Calculated properties

| Formula | Symmetry | Case | Method | Remark | Result | expt. |
|---|---|---|---|---|---|---|
| Cu<sub>2</sub>SnBi | P-6m2, No. 187 | neutral bismuth on the copper site, pure-element reservoirs, 32-atom supercell | SCAN | doubtful: it includes the strain energy of another functional's geometry | energy of formation 1.69 eV | - |
| ordered Ga<sub>0.4</sub>Al<sub>0.6</sub>P<sub>0.6</sub>As<sub>0.4</sub> | Imm2, No. 44 | - | HSE06@PBE | - | theoretical max. energy gap near E<sub>F</sub> 2.191 eV; theoretical E<sub>LUMO</sub> − E<sub>HOMO</sub> 2.191 eV | - |
| face-centered cubic palladium(111) slab | - | 13.4 Å thick | PBE | - | γ<sub>surf</sub> 1.36 J m⁻² | Pd (fcc, Fm-3m): mean surface energy 2.1 J/m² |
| tetragonal calcium titanate perovskite | - | - | rigid-ion Morse (force field) | - | cell volume per atom 11.3 Å³/atom | volume 11.76 Å³/atom (298 K, diffraction) |
| Zr4H7O | P-43m | - | PBE | - | lattice constant a 4.870 Å | - |
| ordered Be<sub>5</sub>Hf<sub>0.5</sub>Zr<sub>0.5</sub> | P6/mmm, No. 191 | - | LDA | - | theoretical band gap 0.00 eV | - |
| beta-silicon nitride | - | indium at the silicon position, 1 of 12 replaced | PBE+D3 | doubtful: the moment doesn't fit the electron count, so bands are partly filled on this k-mesh | total spin magnetic moment of the cell 0.667 μ_B; maximum local spin moment 0.163 μ_B | - |
| ZrGa3 | I4/mmm | (100) surface, 9.7 Å film | vdW-DF-cx | - | electron work function 4.31 eV | - |